DFT results

At the HSE06@PBE level, KNaGeF6 in #216 ((001) plane strained biaxially by -1%) shows a calculated smallest direct gap of 8.081 eV.
According to PBEsol0, CaCd2As2 in #164 (constrained to the CaCd2Sb2 lattice) has a calculated smallest direct gap of 0.845 eV.
According to DFT (LDA), SnPtSe4 in #10 ((100) plane strained biaxially by +0.5%) has a calculated smallest direct gap of 0.465 eV.
According to GW (G₀W₀@PBE), rock-salt ZnO in Fm-3m (+1% biaxial strain in the (001) plane) has a calculated smallest direct gap of 3.276 eV. Experimentally, unstrained ZnO (P63mc) has a band gap of 3.24 eV (powder, diffuse reflectance).
According to DFT-PBE, an isolated sheet of Sb2SSeTe (under an in-plane biaxial strain of +4.5%) has a calculated smallest direct gap of 1.013 eV.
At the DFT-PBEsol level, B-Nb2O5 in #15 (uniaxially strained by +1% along [010]) shows a calculated smallest direct gap of 2.545 eV. In the lab, unstrained Nb2O5 (orthorhombic, Pbam) shows a band gap of 3.5 eV.
At the PW91 level, SrCd3F8 in #221 (at 4 GPa) shows a calculated smallest direct gap of 3.642 eV.
At the HSEsol level, Pb3S2Te in #139 (under uniaxial strain of -1.5% in the [001] direction, other dimensions fixed) shows a calculated smallest direct gap of 0.278 eV.
According to PBE+D3(BJ), Zn2SO4 in #13 has a calculated smallest direct gap of 3.125 eV.
At the PBE+D3(BJ) level, ZrSSe in #156 shows a calculated smallest direct gap of 1.204 eV.
According to DFT-PBEsol, Be2MgZn2O5 in #8 ((001) plane strained biaxially by -3%) has a calculated smallest direct gap of 2.267 eV.
At the GW (G₀W₀@PBE) level, cubic Rb2SnBr6 shows a calculated smallest direct gap of 3.062 eV.
At the SCAN level, In3AlGa2P6 in #157 shows a calculated smallest direct gap of 1.351 eV.
According to PBE0@PBE, CaCO3 in R-3c (at 5 GPa) has a calculated smallest direct gap of 8.216 eV.
At the GFN1-xTB (tight binding) level, beta-Si3N4 ((11-20) plane strained biaxially by +1%) shows a calculated smallest direct gap of 5.215 eV. As measured, unstrained Si3N4 (c (cubic), Fd-3m) has a band gap of 4.8 eV.
At the DFT-PBE level, SnGe3SeSTe2 in #6 shows a calculated smallest direct gap of 0.799 eV.